Simulation summary

Calculations on RbAuTe (rubidium gold telluride) (P6₃/mmc) with HSEsol yield a magnetic moment of 0.00 μB/atom.
With an optimally tuned hybrid (PBE-based), we obtain for RbCu₂I₃ (rubidium copper iodide) (Cmcm) a tuned share of exact exchange at short range of 45.4 % and a spread of the Wannier function that it's tuned on of 2.40 Å².
In the lab, LaLuO3 (perovskite, Pnma) shows an optical gap of 5.6 eV. With DFT-r2SCAN, we obtain for LaLuO₃ (lanthanum lutetium oxide) (R-3) a calculated band gap of 4.31 eV.
Calculations on the Th-Ni-Al compound ThNiAl₂ (Pmma) with DFT-PBEsol yield a density of 7.77 g/cm³ and a states at Fermi level of 0.47 per eV per atom.
Calculations on MnSnO4 (Cmmm) with r2SCAN+U yield a largest atomic moment of 2.65 μB, a magnetisation of 0.00 T and a lead of parallel spins over the best other order of -3.6 meV per magnetic atom.
With DFT-r2SCAN, we obtain for the Pr-Ag-Bi compound PrAgBi₂ (P4/nmm) a formation energy of -0.62 eV/atom.
Calculations on CoSnF₇ (cobalt tin fluoride) (Cmcm) with r2SCAN+U yield a formation energy of -2.41 eV/atom.
With DFT-HSE06, we obtain for AcNbO4 (Cmc21) a calculated band gap of 4.39 eV.
Calculations on CrSeCl (P3m1) with r2SCAN+rVV10 yield a density of 4.30 g/cm³, an energy above competing phases of -12 meV/atom and a cohesive energy of 3.77 eV/atom.
With DFT-r2SCAN, we obtain for LaTa₈N (lanthanum tantalum nitride) (I4/mmm) a magnetic moment of 0.00 μB/atom.
Calculations on Cs₂Co₂O₅ (cesium cobalt oxide) (P-3c1) with a learned potential, on a structure that the potential relaxed and DFT didn't yield a volume by a learned potential, on a structure that it relaxed and DFT didn't of 22.84 Å³ per atom, a formation energy by a learned potential, on a structure that it relaxed and DFT didn't of -1.174 eV per atom and an energy above rivals by a learned potential, on a structure that it relaxed and DFT didn't of 215 meV per atom.
Calculations on TlZnVO₄ (thallium zinc vanadium oxide) (Cc) with DFT-r2SCAN yield a magnetic moment of 0.00 μB/atom.
Experiment gives CsAgCl2 (Cmcm) an optical gap of 4.38 eV (powder, indirect, microcrystals grown with NaCl additive (Na/Ag = 0.5), Tauc plot). Calculations on CsAgCl₂ (cesium silver chloride) (Cmcm) with DFT-PBE yield a calculated band gap of 2.35 eV.
With r2SCAN, from the Fermi surface, we obtain for V₂Be₃B (vanadium beryllium boride) (P6₃/mmc) a mean plasma frequency of 3.54 eV.
Calculations on ThCoGe (thorium cobalt germanide) (P4/nmm) with DFT-r2SCAN yield a volume of 20.0 Å³/atom.
Calculations on TlBe2F5 (P4132) with DFT-r2SCAN yield a density of 4.60 g/cm³, an energy above competing phases of 28 meV/atom and a cohesive energy of 4.86 eV/atom.
Calculations on YBe₂F₇ (yttrium beryllium fluoride) (Cmmm) with DFT-PBE yield a calculated least direct gap of 7.72 eV.
With DFT-HSE06, we obtain for Sr₂NbN₃ (strontium niobium nitride) (C2/c) a magnetic moment of 0.00 μB/atom.
With DFT-r2SCAN, we obtain for BaCu₂O₃ (barium copper oxide) (C2/c) a density of 5.82 g/cm³, a cohesive energy of 4.53 eV/atom and a states at Fermi level of 0.058 per eV per atom.
Calculations on Li₂CeAs₂ (lithium cerium arsenide) (P-3m1) with DFT-r2SCAN yield a calculated band gap of 0.77 eV.
Calculations on Ac₂HAsO₂ (Imm2) with DFT (LDA) yield a volume of 18.7 Å³/atom.
With PBE+U, we obtain for Ba₃MnTc₂O₉ (barium manganese technetium oxide) (R-3m) a volume of 14.1 Å³/atom.
With DFT-r2SCAN, we obtain for LiNi₅Si₂ (lithium nickel silicide) (R-3m) a formation energy of -0.43 eV/atom.
Calculations on NaYMgSe₃ (sodium yttrium magnesium selenide) (R3m) with r2SCAN+rVV10 yield a density of 4.04 g/cm³, an energy above competing phases of 30 meV/atom and a cohesive energy of 4.36 eV/atom.
With r2SCAN0, we obtain for Rb₂TlScF₆ (rubidium thallium scandium fluoride) (F-43m) a volume of 19.6 Å³/atom.
Calculations on HSBr (P2₁) with r2SCAN+D4 yield a formation energy of -0.06 eV/atom.
With r2SCAN+D4, we obtain for (S₄)(PF₆)₂ (P-1) a density of 2.76 g/cm³ and an energy above competing phases of 3 meV/atom.
In experiments on B2O3 (P3121), the volume is 9.05 Å³/atom (diffraction). Calculations on boron oxide-II with r2SCAN+U yield a volume of 7.5 Å³/atom.
With DFT-r2SCAN, we obtain for NaInCr4Te8 (F-43m) a density of 5.54 g/cm³ and a cohesive energy of 3.07 eV/atom.
With DFT-r2SCAN, we obtain for K₂C₃O₇ (C2) a formation energy of -1.62 eV/atom.
With DFT-PBE, we obtain for SmCo₃B₂ (samarium cobalt boride) (P6/mmm) (ISPIN = 1) a shear modulus of 116 GPa and a Young's modulus of 292 GPa.
Calculations on K₂AgFeBr₆ (potassium silver iron bromide) (P2₁/c) (transition: Néel) with r2SCAN+rVV10 fit to orders, Monte Carlo yield a Néel temperature by the fit to orders of 70 K.